First-principles data

- YScIn$_2$N$_4$ [Pmmm], +3% uniaxial strain along [001]: PET-MAD-S 1.6 (machine-learned potential) (remark: without LO-TO splitting) ω$_{max}$(Γ) 558 1/cm
- ordered Ga$_{1.5}$Al$_{0.5}$O$_3$ [R3]: GGA-PBEsol E$_f$ -2.3 eV/atom
- ordered InAs$_{0.25}$Sb$_{0.75}$ [R3m]: LAK (remark: doubtful) DOS near E$_F$ (about ±0.2 eV) 0.012 states/eV per atom
- KBiHf2O6 [Amm2], at 8 GPa: HSE06@PBE calculated direct band gap 5.518 eV
- ordered SnHf$_{0.5}$Ti$_{0.5}$O$_3$ [Amm2]: GGA-PBEsol maximum first-shell bond length around oxygen 2.196 Å
- aluminum nitride, -1% biaxial strain in the (0001) plane: MACE-MPA-0 (machine-learned potential) volume per atom 11 Å3/atom; vs experiment: unstrained AlN (P63mc): volume 10.43 Å³/atom (diffraction)
- SnCdSSe [P4/mmm]: DFT-LDA volume per atom 22 Å3/atom
- Hf2MoCN2 [P3m1], -1.5% biaxial strain in the (0001) plane, other dimensions held: revPBE DOS near E$_F$ (about ±0.2 eV) 0.342 states/eV per atom
- Ru2Nb3N5 [R-3m], at 3 GPa: GGA-PBE volume per atom 10 Å3/atom
- rubidium tetrachloroferrate(III) [P4/mmm]: GGA-PBEsol volume per atom 28 Å3/atom; vs experiment: RbFeCl4 (Pnma): volume 31.08 Å³/atom (293 K, diffraction)
- 2H delafossite silver aluminate, +1.5% biaxial strain in the (0001) plane: GGA-PBE m$_e$* 0.50 m0
- GeSi$_2$O$_6$ [C222], at 9 GPa: GGA-PBEsol (remark: doubtful) c lattice constant 5.690 Å
- Li$_2$VTe$_2$ [P$\bar{4}$m2]: PET-OMat-S (machine-learned potential) (remark: without LO-TO splitting) ω$_{max}$(Γ) 327 1/cm
- rock-salt strontium telluride [Fm$\bar{3}$m], -3.6% biaxial strain in the (111) plane, other dimensions held: GGA-PBEsol (remark: without LO-TO splitting) ω$_{max}$(Γ) 141 1/cm
- Nb$_5$Ti$_3$N$_8$ [P2/m]: optB88-vdW (remark: doubtful: the average over energy may be far from the value at the Fermi level itself, and can even change the other way) DOS near E$_F$ (about ±0.4 eV) 0.447 states/eV per atom
- Y$_2$HfGeO$_7$ [Cm], +1.6% uniaxial strain along [010], other dimensions held: GGA-PBEsol (remark: without LO-TO splitting) ω$_{max}$(Γ) 883 1/cm